Computed values

Crystal; Space group; System; experimental value; Functional; Result
NbW2MoSi8; Cmmm; (100) plane strained biaxially by +1.5%; -; r²SCAN; "lattice constant a 4.539 angstrom; lattice parameter b 8.015 angstrom; unit-cell parameter c 9.255 angstrom; density 7.705 g/cm3; average nearest-neighbour interatomic distance 2.628 angstrom; shortest Si–X distance (X in the first shell) 2.626 angstrom"
α2-Ti3Ga; -; -0.75% strain applied along the [11-20] axis; unstrained Ti3Ga (P63/mmc): volume 16.54 Å³/atom (diffraction); rev-vdW-DF2; V/N 16.0 A^3/atom
W2Se3Te; P3m1; P3m1 ordering, 15% unlike pairs; -; HSE06@PBE; calculated E_gap 1.08 eV
antiperovskite Co3SnC; -; (001) plane strained biaxially by -2.4%; -; GGA-PBE; V/N 11.0 A^3/atom
MoTe2; -; 2D sheet; -; GGA-PBE; EA 3.80 eV
Ga4PAs3; Pmm2; -; Ga4PAs3 (alloy, F-43m): band gap 1.72 eV (film, photoluminescence); GGA-PBE; calculated direct band gap 0.461 eV
HgZnSTe; Pmm2; +1.6% biaxial strain in the (001) plane, other dimensions held; -; GGA-PBE; "strain energy per atom 4.069 meV/atom; avg. in-plane stress (+ = tension) 1.492 GPa"
TaRhCu2; P4/mmm; -; -; GGA-PBEsol; "product of resistivity and electron mean free path in the ab plane 6.853 10⁻¹⁶ Ω m²; ρλ product along [001] 12.73 10⁻¹⁶ Ω m²"
FeSi-type RuSi; P213; -; -; AM05; V/N 12.9 A^3/atom
Hf4Ti3N7; C2/m; +2% strain applied along the [010] axis; -; GGA-PBEsol; V/N 10.7 A^3/atom
Ta3AlC2; P63/mmc; (0001) plane strained biaxially by +3.6%, remaining dimensions unchanged; -; r²SCAN; "average nearest-neighbour interatomic distance 2.347 angstrom; shortest Al–X distance (X in the first shell) 2.918 angstrom; first-shell Al bond distance (max.) 3.200 angstrom"
3C-GaP; -; -; volume 20.24 Å³/atom (diffraction); r²SCAN; V/N 20.2 A^3/atom